Sr3P3O10Cl (Pnma): calculated and measured properties

Volume. Calculations give 14.71 Å³/atom with r²SCAN. Measurements give 14.64 Å³/atom (diffraction).